formula, space group, system, method, remark, static relative permittivity, measured
orthorhombic Ga2BP3, "Cmc2_1, No. 36", uniaxial strain ∥ [010]: -1.5%, GGA-PBEsol, -, 12.3, -
monoclinic NaAgO2, "C2/c, No. 15", -, r²SCAN, -, 7.5, -
tetragonal ordered Hf0.5Ti0.5SiS4, "I-4m2, No. 119", uniaxial strain ∥ [100]: -0.75%, r²SCAN, -, 17.7, -
trigonal Ca2SF2, "P-3m1, No. 164", [0001]–[1-100] shear strain: +1.5%, GGA-PBEsol, -, 9.4, -
tetragonal CdAs2, "P4_32_12, No. 96", -, r²SCAN, "doubtful: the k-mesh, or the interpolation on it, may be too coarse", 12.7, "CdAs2 (I4122): static permittivity 17 (in the basal plane, 295 K, far-infrared reflectivity)"
2H delafossite AgAlO2, -, uniaxial strain ∥ [0001]: +2%, PBEsol+D3(BJ), -, 11.0, -
monoclinic SrH2CaO2BrCl, "Cm, No. 8", lattice parameters set to SrH2PbO2BrCl values, r²SCAN, -, 10.1, -
cubic BNbO4, "F-43m, No. 216", -, SOGGA11, -, 5.5, -
triclinic MgGa2S3Se, "P1, No. 1", -, r²SCAN, -, 8.0, -
triclinic Zn4SeS3Cl4, "P1, No. 1", -, r²SCAN, -, 6.7, -
orthorhombic Hf3GeO8, "Pmmm, No. 47", -, GGA-PBEsol, doubtful: two programs disagree under PBEsol, 28.1, -
BaGeF4, Amm2, -, GGA-PBEsol, -, 10.4, -
BaAu2O4, I41/a, +2.4% uniaxial strain along [001], GGA-PBEsol, -, 11.0, -
orthorhombic Cs2AgAuTiS4, "C222, No. 21", -, r²SCAN, -, 9.0, -
cubic Mg6GeO8, "Fm-3m, No. 225", -, r2SCAN+D3(BJ)-ATM, -, 8.5, -
monoclinic IrSbP, "P2_1/c, No. 14", -, GGA-PBEsol, doubtful, 27.3, -